Q: What does PBE give for HgV2P4O14 (space group P-1) (-3% biaxial strain in the (010) plane) (remark: doubtful)?
A: The average volume per atom is 12.4 Å³ per atom.
In experiments on unstrained HgV2P4O14 (P-1), the volume is 12.29 Å³/atom (diffraction).